Calculated properties

Calculations on Cu3AgCd2Si2S4Te4 (C2) with HSE yield a calculated band-gap energy of 1.11 eV.

With rVV10, we obtain for C20H12N4NiS8 (P-1) (external pressure of 3 GPa) an atomic volume of 10.9 A^3/atom. Measurements on C20H12N4NiS8 (P-1) at ambient pressure find a volume of 13.13 Å³/atom (293 K, diffraction).